{"formula": "Pt3Se2S4", "case": "sheet", "xc": "r²SCAN", "remark": "doubtful: it includes the strain energy of another functional's geometry", "ΔE_mix vs. isostructural 2D PtSe2 and 2D PtS2 [meV per atom]": 3.815}
{"formula": "hexagonal barium sulphide", "sg": "P63/mmc, No. 194", "case": "(11-20) surface plane, 10.9 Å thin film", "xc": "r²SCAN", "surface formation energy [J/m2]": 0.7}
{"formula": "NaTl-type LiZn", "case": "(111) surface plane, 3.5 Å thin film", "xc": "PBEsol", "average nearest-neighbour interatomic distance [Å]": 2.549, "vertical distance between the film's topmost and bottommost nuclei [Å]": 2.498, "shortest interatomic contact [Å]": 2.498}
{"formula": "NaCrO2", "sg": "C2/m", "case": "Cd substituting for Na, 1 in 8", "xc": "SCAN", "calculated largest energy gap near the Fermi level [eV]": 1.906, "calculated E_LUMO − E_HOMO [eV]": 0.233}
{"formula": "tetragonal RhNiAl2", "sg": "P4/mmm, No. 123", "xc": "optB88-vdW", "average DOS within approximately ±0.2 eV of the Fermi level [states/eV per atom]": 0.409, "mean carrier speed at the Fermi energy [10⁵ m/s]": 4.933}
{"formula": "zircon-type lutetium arsenate", "case": "neutral Lu vacancy (V_Lu), 48-atom supercell, elemental reference states", "xc": "r²SCAN", "energy of formation [eV]": 17.4}
{"formula": "orthorhombic ZrTiNbN3", "sg": "Imm2, No. 44", "xc": "PBEsol", "average DOS within approximately ±0.4 eV of the Fermi level [states/eV per atom]": 0.404}
{"formula": "Co", "sg": "Fm-3m", "case": "(111) surface, 10.0 Å film", "xc": "MACE-MPA-0 (machine-learned potential)", "surface formation energy [J/m2]": 2.3, "expt.": "Co (Fm-3m): mean surface energy = 2.282 J/m² (high temperature, near melting point)"}
{"formula": "rhombohedral CdInAlO4", "sg": "R3m, No. 160", "xc": "PW91", "direction-averaged hole mass mh (harmonic mean) [m0]": 2.984}
{"formula": "tetragonal WPt3", "sg": "I4/mmm, No. 139", "case": "(100) surface plane, 5.9 Å thin film", "xc": "PBE", "surface formation energy [J/m2]": 2.4}
{"formula": "wurtzite zinc(II) selenide", "case": "(11-20) surface plane, 8.1 Å thin film", "xc": "r²SCAN", "average nearest-neighbour interatomic distance [Å]": 2.394, "vertical distance between the film's topmost and bottommost nuclei [Å]": 6.310, "shortest interatomic contact [Å]": 2.370}
{"formula": "vanadium disilicide", "case": "(0001)-oriented film, thickness ≈ 8 Å", "xc": "PBEsol", "WF [eV]": 4.2}
{"formula": "trigonal Si2GeSn", "sg": "P3m1, No. 156", "case": "Pb-on-Sn substitution (Pb_Sn), 1 out of 9", "xc": "rSCAN", "remark": "doubtful: it includes the strain energy of another functional's geometry", "substitutional energy [eV]": 0.7}
{"formula": "wurtzite cadmium sulphide", "xc": "HSE06", "calculated largest energy gap near the Fermi level [eV]": 2.278, "calculated E_LUMO − E_HOMO [eV]": 2.278, "expt.": "band gap = 2.42 eV"}
{"formula": "monoclinic In4Se3S", "sg": "Cm, No. 8", "case": "free-standing 2D crystal, 1 ML", "xc": "PBE+D3(BJ)", "average electron effective mass [m0]": 0.20}
{"formula": "monoclinic Ga6PAs2Sb3", "sg": "Pm, No. 6", "xc": "RPBE", "calculated E_LUMO − E_HOMO [eV]": 0.000}
{"formula": "monoclinic GeSi5N8", "sg": "Pm, No. 6", "case": "neutral N vacancy (V_N) (site 8 of 8), 28-atom simulation cell", "xc": "PBEsol", "mean outward NN displacement Δr around the defect [Å]": -0.086, "maximum atomic displacement in the host lattice [Å]": 0.174}
{"formula": "monoclinic AuCuIn2O4", "sg": "C2/m, No. 12", "case": "(010) surface plane, 6.6 Å thin film", "xc": "PBEsol", "surface formation energy [J/m2]": 0.9}
{"formula": "TaSiC2", "sg": "R3m", "case": "P substituting for C (next to 3 Si and 1 Ta), 1 in 14", "xc": "PET-MAD-S 1.6 (machine-learned potential)", "substitutional energy [eV]": 0.2}
{"formula": "tetragonal InGaSe2", "sg": "P4/mmm, No. 123", "case": "(110) surface plane, 8.5 Å thin film", "xc": "PBE", "remark": "doubtful: it includes the strain energy of another functional's geometry", "surface formation energy [J/m2]": 0.2}
{"formula": "rhombohedral cadmium(II) chloride", "sg": "R-3m, No. 166", "case": "free-standing 2D crystal, 1 ML", "xc": "revPBE+D3(BJ)", "ionization energy [eV]": 8.0}
{"formula": "hexagonal TaNbN2", "sg": "P-6m2, No. 187", "xc": "PBE", "length of lattice vector a [Å]": 2.956, "unit-cell edge length c [Å]": 11.57}
{"formula": "hexagonal ditantalum nitride", "sg": "P-31m, No. 162", "xc": "LDA", "average DOS within approximately ±0.4 eV of the Fermi level [states/eV per atom]": 0.358}
{"formula": "La2Si3O9", "sg": "P63/m", "xc": "MACE-MPA-0 (machine-learned potential)", "E_form [eV/atom]": -3.3}
{"formula": "HfTi3N4", "sg": "P4/mmm", "case": "neutral N vacancy (next to 1 Hf and 5 Ti), 32-atom cell", "xc": "PBEsol", "average DOS within approximately ±0.4 eV of the Fermi level [states/eV per atom]": 0.409}
{"formula": "rhombohedral NbSiC2", "sg": "R3m, No. 160", "case": "(11-20) surface plane, 9.6 Å thin film", "xc": "LDA", "WF [eV]": 4.3}
{"formula": "monoclinic GaAl2N3", "sg": "Cm, No. 8", "case": "neutral interstitial H atom (H_i), 24-atom simulation cell", "xc": "PBE", "maximum atomic displacement in the host lattice [Å]": 0.421}
{"formula": "monoclinic B6P5As", "sg": "Cm, No. 8", "case": "S-on-P substitution (S_P) (site 4 of 5), 1 out of 15", "xc": "r²SCAN", "remark": "doubtful", "substitutional energy [eV]": 1.9}
{"formula": "trigonal SnSi5C6", "sg": "P31m, No. 157", "case": "Ge-on-Si substitution (Ge_Si) (site 2 of 2), 1 out of 15", "xc": "PBE", "substitutional energy [eV]": 1.2}
{"formula": "rhombohedral sodium bismuth sulfide", "sg": "R-3m, No. 166", "xc": "PBEsol", "V/N [Å3/atom]": 23}
{"formula": "monoclinic SnPtS2Se2", "sg": "Pm, No. 6", "case": "free-standing 2D crystal, N = 3 layers", "xc": "LDA", "remark": "doubtful", "average electron effective mass [m0]": 0.92}
{"formula": "β-germanium(IV) nitride", "case": "neutral interstitial H atom (H_i), 28-site supercell, μ_N at the N-rich limit", "xc": "PBE", "energy of formation [eV]": 1.5}